First-principles data

r²SCAN predicts that Cs₂In₇Sb (P4̄m2) has a vF of 6.39 10⁵ m/s, a plasma frequency along the a axis of 4.21 eV, a b-axis plasma frequency of 4.21 eV and an ωp (E ∥ c) of 1.47 eV.

r²SCAN predicts that the (130) surface of Ta₃SiC (Cmcm) has a work function φ of 4.3 eV.

HSE06 gives clinohedrite (CaZnSiO₄·H₂O) a theoretical electronic band gap of 5.7 eV.

r2SCAN+rVV10 gives Zn(C₂H₅N₅)(CO₃) (Pna2₁) a bulk elastic modulus of 21 GPa.

HSE06, without spin-orbit coupling predicts that RbSmS₂ (R3̄m) (remark: 4f levels left out) has a theoretical band gap energy Eg of the photodiode material of 3.14 eV.

r2SCAN's bands fitted to HSE06's (with spin-orbit coupling) gives Pb2SeS (R-3m) (temperature: 600, bands: hse06, doping: 20) an Eg used (HSE06+SOC, < 0 for band overlap) of 0.30 eV.

HSE06 gives CuMg3O4 (Pm-3m) a volume per atom of 9 Å3/atom.

r2SCAN+rVV10 gives CrAu₅ (Cmmm) an E_form of 0.0 eV per atom.

r2SCAN+rVV10 predicts that the (201) surface of Ba₂Al (C2/m) has a surface energy per unit area of 0.4 J m⁻².

When HfSi2 (Cmcm) is measured, the volume is 16.23 Å³/atom (diffraction). RPBE predicts that ZrSi2-type hafnium disilicide (compare: mixture) has a RPBE equilibrium volume of 16.71 Å3/atom and an energy of formation E_f at the RPBE level of -0.522 eV per atom.

DD-RSH-CAM with spin-orbit coupling predicts that BaAu₂SiSe₄ (C222₁) has a theoretical electronic band gap of 1.9 eV.

r²SCAN gives Hf₃BN₂ (Immm) a shear modulus G of 181 GPa and a Young's modulus of 434 GPa.

r²SCAN predicts that the (110) surface of Nb₅AlSn₂ (I4/mcm) has a work function φ of 4.5 eV.

HSE06 gives HgBe₂Te₃ (Cc) an E_form of -0.4 eV per atom.

HSE06, on the structure from r2SCAN, of the electrons alone, at long wavelengths gives gadolinium indate (GdInO₃) (Pnma) a Δn of 0.044 and a refractive index n of 2.038.

AMSET (on r2SCAN's bands) predicts that rock-salt barium polonide has an electron mobility in the photodiode of 33.6 cm²/Vs and a μp in the photodiode of 32.9 cm²/Vs.

When La(OH)3 (P63/m) is measured, the density is 4.453 g/cm³ (hexagonal). r²SCAN predicts that hexagonal lanthanum hydroxide (P6₃/m) has a D_calc of 4.42 g cm⁻³, a formation energy with respect to competing phases of -49 meV/atom and a crystal binding energy relative to isolated atoms of 4.87 eV per atom.

r²SCAN predicts that Mg3Nb6O11 (P-3m1) has an E_form of -2.7 eV per atom.

Meep, on r2SCAN predicts that B2 CoGa (Pm-3m) has a wire grid polarizer contrast ratio at 248 nm of 44.5 dB and a transmission of the wire grid at 248 nm of 37 %.

In the lab, LuPO4 (I41/amd) shows a highest zone-centre phonon of 1067 cm⁻¹ (295 K, micro-Raman). r²SCAN predicts that zircon-type LuPO4 (I41/amd) (remark: without LO-TO splitting) has an ω_max(Γ) of 1070 1/cm.

HSE06 predicts that magnetoplumbite-type calcium hexaaluminate has a theoretical electronic band gap of 6.4 eV.

r²SCAN gives Hf₂AuAl₃ (R3̄m) a shear modulus G of 95 GPa and a Young's modulus of 233 GPa.

the spin-polarised Bethe-Salpeter equation (on G0W0's levels from HSE06) gives MoO(PO4) (P4/n) a lowest d-d exciton energy (BSE) of 1.33 eV.

r²SCAN gives Ca₄IrO₆ (R3̄c) (remark: the magnetic order is undecided) a net magnetic moment μ of 0.1 μB per atom.